DFT results

Formula & Space group & Case & lab value & Theory & Remark & Result \\
\hline
monoclinic Tl$_{2}$Ge$_{2}$SiO$_{5}$ & C2 & - & - & HSE06 & - & magnetic moment 0.00 μB/atom \\
hexagonal Ni$_{2}$Er$_{2}$I & P6$_{3}$/mmc & - & - & r2SCAN & - & density 8.56 g/cm³; energy above competing phases 36 meV/atom; states at Fermi level 0.73 per eV per atom \\
Ga2SnO4Cl2 & C2/m & - & - & HSE06 & - & calculated band gap 2.28 eV \\
K2ZnBr4 & P21/m & - & - & HSE06 & - & calculated least direct gap 4.96 eV \\
rhombohedral tantalum disulfide (TaS$_{2}$) & R$\bar{3}$m & - & TaS2 (phase not stated): formation enthalpy -354 kJ/mol (298.15 K) & rev-vdW-DF2 & - & formation energy -1.10 eV/atom \\
triclinic ZrCuCsBr$_{6}$ & P1 & - & - & r2SCAN+rVV10 & - & volume 31.5 Å³/atom \\
tetragonal ScSF & I4/m & - & - & r2SCAN & - & calculated least direct gap 2.58 eV \\
3R-Ta2CS2 & R-3m & - & - & r2SCAN+rVV10 & - & barrier to sliding 1.65 meV/Å²; barrier to sliding, at the harder gap if there are two 1.65 meV/Å² \\
orthorhombic arsenic pentoxide (As$_{2}$O$_{5}$) & P2$_{1}$2$_{1}$2$_{1}$ & Ge-on-As substitution (Ge$_{As}$) & - & r2SCAN & - & room-temperature width of the acceptor's emission band 0.73 eV \\
Cl–Si(O)–Si–Br dimer structure & - & - & - & r2SCAN ΔSCF with a full core hole & - & Si 2p shift of the right atom 0.68 eV \\
monoclinic TaLaRa$_{2}$O$_{6}$ & C2/m & - & - & r2SCAN & - & magnetic moment 0.00 μB/atom \\
LaY2O3Br3 & C2/m & - & - & DD-r2SCANH with spin-orbit coupling & - & excess of the least direct gap over the band gap by DD-r2SCANH 0.00 eV \\
monoclinic Sc$_{2}$CuKTe$_{4}$ & P2/m & - & - & r2SCAN+rVV10 & - & formation energy -1.19 eV/atom \\
NaYPo2 & P-3m1 & - & - & r2SCAN+rVV10 & - & formation energy -1.28 eV/atom \\
wurtzite GaP & P63mc & - & GaP (wurtzite, P63mc): band gap 2.13 eV (nanostructure, 4 K) & HSE06 & - & calculated band gap 2.20 eV \\
hexagonal Zn$_{3}$BN$_{3}$ & P6$_{3}$/mmc & - & - & r2SCAN+rVV10 & - & formation energy -0.37 eV/atom \\
cubic La2ScMg & Fm-3m, #225 & (331) face & - & PBE & - & surface energy 0.88 J/m2 \\
orthorhombic Rh$_{8}$La$_{4}$P$_{9}$ & Cmcm & - & volume 16.94 Å³/atom (293 K, diffraction) & r2SCAN & - & volume 17.1 Å³/atom \\
Mg3HgTe4 & P-43m & - & - & HSE06 & - & calculated least direct gap 1.78 eV \\
UIr3 & Pm-3m & - & - & r2SCAN & - & formation energy -0.67 eV/atom \\
orthorhombic CuRh$_{2}$ & Pmmn & - & - & PBEsol & - & formation energy 0.04 eV/atom \\
LaRhH & Cmcm & - & - & r2SCAN+rVV10 & - & magnetic moment 0.00 μB/atom \\
tetragonal ZnPt$_{2}$(1 0 1) & I4/mmm & - & - & PBE & - & work function 4.90 eV \\
SiH3(NCC(F)(F)F), 200 °C & - & - & - & our DFT code (PBE-D3) & - & saddle energy on oxide 0.52 eV; reaction energy on oxide -0.56 eV; log10 of the selectivity for oxide 3.14; log10 of the slower surface's coated share -2.65 \\
hexagonal MoNbSi$_{4}$ & P6$_{4}$22 & - & - & r2SCAN & - & calculated band gap 0.00 eV \\
crystal of SnS with lithium doping of 10^15.8 per cm³, thermally annealed at 275 °C following 400 °C growth at anion share 1 under hydrogen at 10^−2.5 bar & - & - & - & VASP (PBEsol) & hydrogen from H2 or its compound with the anion, whichever gives it the lower chemical potential & log10 of the holes per cm³ 19.38; acceptor level 0.00139 eV; log10 of the solubility per cm³ 20.08; supersaturation -0.691 eV \\
rhombohedral Al$_{2}$MgSe$_{4}$ & R$\bar{3}$m & - & - & DD-RSH-CAM with spin-orbit coupling & - & calculated excess of the least direct gap over the band gap by DD-RSH-CAM 0.00 eV \\
MgAl2O4 & R-3m & - & - & r2SCAN & - & magnetic moment 0.00 μB/atom \\
GaSb, doped with 10^20.3 cm⁻³ Be, grown at 600 °C with anion share 1 & - & - & - & VASP (PBEsol) & - & log10 of the holes per cm³ 20.30; supersaturation -0.122 eV \\
CuGaO$_{2}$ grown in a hydrogen ambient (10^−2 bar, 1100 °C, anion share 1, Cu share 0.5) with Mg at a doping level of 10^20.7 cm⁻³ and given a post-growth anneal at 400 °C & - & - & - & VASP (PBEsol with hybrid band edges) & hydrogen from H2 or its compound with the anion, whichever gives it the lower chemical potential & acceptor level 0.452 eV \\
crystal of GaP with beryllium doping of 10^17.7 per cm³, thermally annealed at 500 °C following 700 °C growth at anion share 0.7 under hydrogen at 10^−2 bar & - & - & - & VASP (PBEsol with hybrid band edges) & in holes, at the solubility limit & log10 of the doping limit per cm³ 18.23 \\
cubic PtSrBaLi(3 3 1) & F$\bar{4}$3m & - & - & r2SCAN & perhaps lowered by a distortion & surface energy 0.16 J/m2 \\